Q: What does DFT-LDA give for Ca1 Fe2 Si2 in I4/mmm (-3% uniaxial strain parallel to [001])?
A: The volume is 14 Å³ per atom.

Q: What does MACE-MPA-0 (machine-learned potential) give for hcp Co in P63/mmc (-1.6% uniaxial strain along [1-100])?
A: The volume is 11 Å³ per atom.
Experiment gives unstrained Co (P63/mmc) a volume of 11.07 Å³/atom (diffraction).

Q: What does HISS give for In3 O2 Y6 in I4/mmm?
A: The volume is 25 Å³ per atom.

Task: estimate the OFR2 result for rhombohedral LaGaO3 in R-3c.
Answer: volume 12 Å³ per atom
In the lab, it shows a volume of 11.91 Å³/atom (diffraction).